Simulation summary

tetragonal Ba2Zn4In3Sn (No. 115), Al_{Zn} center (site 2 of 3), 1 in 16 by vdW-DF3-opt1 -> density of states within about 0.4 eV of the Fermi energy 0.426 states/eV per atom
tetragonal Hf4Pt4AlInSb2 (No. 82) by N12 -> volume 20.3 Å³/atom
trigonal Ti2SiMoC4 (No. 156), neutral V_{Mo} center (site 1 of 2), 48-atom cell, from the pure elements by HSE06 hybrid DFT (remark: doubtful: it includes the strain energy of another functional's geometry) -> formation energy E_f 2.21 eV
(110) monoclinic La3Pt2Si4 surface (No. 12), 7.8 Å film by vdW-DF-cx (remark: doubtful: it includes the strain energy of another functional's geometry) -> E_surf 1.56 J m⁻²
(101) tetragonal YZr4Ru5 surface (No. 123), 9.6 Å film by BEEF-vdW -> density of states within about 0.2 eV of the Fermi energy 0.452 states/eV per atom
trigonal K3ScTa2O9 (No. 164), Zr_{Ta} center, 1 in 6 by HSE06 hybrid DFT -> density of states within about 0.4 eV of the Fermi energy 0.481 states/eV per atom
(001) monoclinic Na2ThAg2Se4 surface (No. 12), 13.9 Å film by r2SCAN meta-GGA -> EA 2.31 eV
cubic TiNbCo6 (No. 225), neutral V_{Nb} center, 32-atom cell, from the pure elements by MACE-MPA-0 (machine-learned potential) -> formation energy E_f 3.14 eV
Mg2PtSn (P63/mmc) by HSE06 hybrid DFT -> density of states within about 0.2 eV of the Fermi energy 0.159 states/eV per atom
tetragonal TiV4Pt5 (No. 123) by r2SCAN meta-GGA -> calculated band gap 0.00 eV
CsSmS2 (P63/mmc) by DFT (PBEsol) -> unit-cell edge length a 4.152 Å, lattice parameter c 15.72 Å [observed: a = 4.156 Å]
(001) monoclinic CoNiSi2 surface (No. 4), 13.3 Å film by r2SCAN meta-GGA -> electron work function 4.83 eV